Calculated properties

Crystal, Symmetry, Case, Functional, Result, experimental value
K2ThCu2S4, "C2/m, no. 12", at 3 GPa, HSE, lattice constant a 14.32 Å; length of lattice vector b 3.967 Å; length of lattice vector c 7.402 Å; calculated density 4.752 g/cc; mean nearest-neighbour (NN) spacing 2.579 Å; min. S–1NN distance 2.353 Å, "K2ThCu2S4 (C2/m): a = 14.522, b = 4.026, c = 7.566 Å (on the paper's own axes)"
In2Al5As4P3, "R3m, no. 160", -1% biaxial strain in the (0001) plane, r²SCAN, lattice constant a 3.995 Å; length of lattice vector c 69.78 Å; calculated density 3.910 g/cc; mean nearest-neighbour (NN) spacing 2.437 Å; min. In–1NN distance 2.500 Å; maximum first-shell In–neighbour separation r_max 2.560 Å, -
Co2Al2Ge, "C2/m, no. 12", -, r²SCAN, lattice constant a 6.834 Å; length of lattice vector b 3.944 Å; length of lattice vector c 4.905 Å; calculated density 6.141 g/cc; mean nearest-neighbour (NN) spacing 2.409 Å; average distance between Ge and its 6 nearest neighbours 2.380 Å, -
KInCl3, "R3, no. 146", -1% biaxial strain in the (0001) plane, r²SCAN, lattice constant a 7.497 Å; length of lattice vector c 19.50 Å; calculated density 2.732 g/cc; mean nearest-neighbour (NN) spacing 2.703 Å; min. Cl–1NN distance 2.521 Å; maximum first-shell Cl–neighbour separation r_max 2.566 Å, -
InSb, -, at 3 GPa, r²SCAN, lattice constant a 6.428 Å; calculated density 5.918 g/cc; mean nearest-neighbour (NN) spacing 2.783 Å; min. In–1NN distance 2.783 Å; maximum first-shell In–neighbour separation r_max 2.783 Å; change in cell volume -5.862 %, "InSb (sphalerite, F-43m) at ambient pressure: a = 6.479 Å (298 K); InSb (zincblende, F-43m) at ambient pressure: density 5780 kg/m³ (298 K)"
TiSnS3Se, "Pm, no. 6", at 8 GPa, rVV10, lattice constant a 5.305 Å; length of lattice vector b 3.515 Å; length of lattice vector c 6.330 Å; calculated density 4.808 g/cc; mean nearest-neighbour (NN) spacing 2.477 Å; min. Ti–1NN distance 2.425 Å, -
Rb2ZrCl2Br4, "C2/m, no. 12", +1% uniaxial strain along [010], r²SCAN, lattice constant a 12.55 Å; length of lattice vector b 7.617 Å; length of lattice vector c 6.241 Å; calculated density 3.656 g/cc; mean nearest-neighbour (NN) spacing 2.755 Å; min. Br–1NN distance 2.648 Å, -
Ag6TeO6, "R-3, no. 148", -, r²SCAN, lattice constant a 10.26 Å; length of lattice vector c 6.114 Å; calculated density 7.782 g/cc; mean nearest-neighbour (NN) spacing 2.053 Å, -